Simulation summary

cubic TaNaO3 / LDA / cell parameter a: 3.909 Å / density: 7.003 g/cm3 / mean nearest-neighbour distance: 2.116 Å / average nearest-neighbor distance around O (CN = 2): 1.955 Å; vs lab value: a = 3.88 Å (perovskite); TaNaO3 (Pnma): density = 7.127 g/cm³ (single crystal)
RuSeTe (Pmn21, No. 31), neutral Se_i, 24-atom supercell, referenced to the pure elements / PBEsol (remark: doubtful: it includes the strain energy of another functional's geometry) / ΔEf: 3.85 eV
CdGeI6 (P312, No. 149), sheet, 1-layer slab / PBE+D3(BJ) / mean nearest-neighbour distance: 2.807 Å / thickness between the outermost atoms: 3.313 Å / cell parameter a: 7.132 Å
Zr4H7O (P-43m), neutral Zr vacancy, 24-atom cell, from the pure elements / LDA (remark: doubtful: it includes the strain energy of another functional's geometry) / ΔEf: 3.56 eV
FeNi (P-6m2, No. 187) / PBEsol / E_f: 0.02 eV per atom
Fe3Sn (P63/mmc), Bi substituting for Sn, 1 in 6 / r2SCAN+rVV10 (remark: doubtful: it includes the strain energy of another functional's geometry) / substitution energy E_sub: 0.99 eV
(001)-oriented GeSiO4 surface (P-421m, No. 113), 5.6 Å slab / HSE06 / theoretical smallest direct gap: 5.045 eV
Ga4TeSe3 (Cm, No. 8), sheet, 1-layer slab / MACE-MPA-0+D3(BJ) (machine-learned potential) / cleavage energy Ecl: 0.32 J/m2
InVC2 (P63mc), (10-10) surface, 11.8 Å film / optB88-vdW (remark: doubtful: it includes the strain energy of another functional's geometry) / E_surf: 1.71 J/m2
(11-20)-oriented NbZrC2 surface (R-3m, No. 166), 4.8 Å slab / PBE / electronic DOS in a window of about ±0.2 eV centered on the Fermi energy: 0.533 states/eV per atom
(010)-oriented V2CdO6 surface (C2/m, No. 12), 5.4 Å slab / HSE06 / ionisation energy: 8.66 eV
(110)-oriented NiCoSi2 surface (Pmm2, No. 25), 6.5 Å slab / LDA (remark: doubtful: it includes the strain energy of another functional's geometry) / E_surf: 1.77 J/m2
Ge3Si7 (Cm, No. 8), As_Si (site 6 of 7), substituted fraction x = 1/21 / PBEsol / theoretical widest band gap in the vicinity of the Fermi level: 0.452 eV / theoretical energy gap between occupied and unoccupied states: 0.000 eV; vs lab value: Si0.7Ge0.3 (alloy, amorphous): optical gap = 1.5 eV (film, hydrogenated (a-SiGe:H), Tauc plot)
Ni3Hf (R-3m, No. 166) / PBEsol / E_f: -0.54 eV per atom; vs lab value: Ni3Hf (P63/mmc): formation enthalpy = -200 kJ/mol
Zn4TeSeO2 (P-42m, No. 111) / PBE (remark: doubtful: the cell and its end members may not have kept one structure) / energy of mixing ΔE_mix (reference states: Zn4TeSe3 and Zn4TeO3, both in space group P-43m): 61.92 meV/atom
tetragonal LiH2N, neutral V_N, 32-atom supercell, referenced to the pure elements / PBEsol / ΔEf: 3.15 eV
K3SbS4 (I-43m, No. 217) / r2SCAN / density: 2.621 g/cm3 / mean nearest-neighbour distance: 2.661 Å / cell parameter a: 7.750 Å / average nearest-neighbor distance around K (CN = 4): 3.166 Å
Ga5AlN4As2 (P3m1) / LDA / theoretical energy gap between occupied and unoccupied states: 0.000 eV
Au3AgIn (P3m1), neutral In-on-Au antisite (next to 3 Ag, 6 Au and 2 In), 30-atom cell, from the pure elements / r2SCAN+rVV10 (remark: doubtful: it includes the strain energy of another functional's geometry) / ΔEf: -0.16 eV
Al3GaScYN6 (C2, No. 5) / PBE / density: 4.956 g/cm3 / mean nearest-neighbour distance: 2.072 Å / cell parameter a: 5.310 Å / lattice parameter b: 9.251 Å / unit-cell edge length c: 5.316 Å / conventional unit-cell parameter β: 108.9 degrees
InBP2 (P3m1, No. 156) / vdW-DF-cx / electronic DOS in a window of about ±0.4 eV centered on the Fermi energy: 0.136 states/eV per atom
In3AgAu7Ni5 (Amm2, No. 38), Ga_In (next to 10 Au and 2 Ni), substituted fraction x = 1/6 / r2SCAN / electronic DOS in a window of about ±0.4 eV centered on the Fermi energy: 0.569 states/eV per atom
(111)-oriented W surface, 6.4 Å slab / revPBE / work function φ: 3.95 eV; vs lab value: work function = 4.6 eV ((111) face, clean substrate before CO adsorption)
WTaSe4 (P-6m2, No. 187), P_Se (next to 3 Ta), substituted fraction x = 1/16 / rev-vdW-DF2 / electronic DOS in a window of about ±0.4 eV centered on the Fermi energy: 0.379 states/eV per atom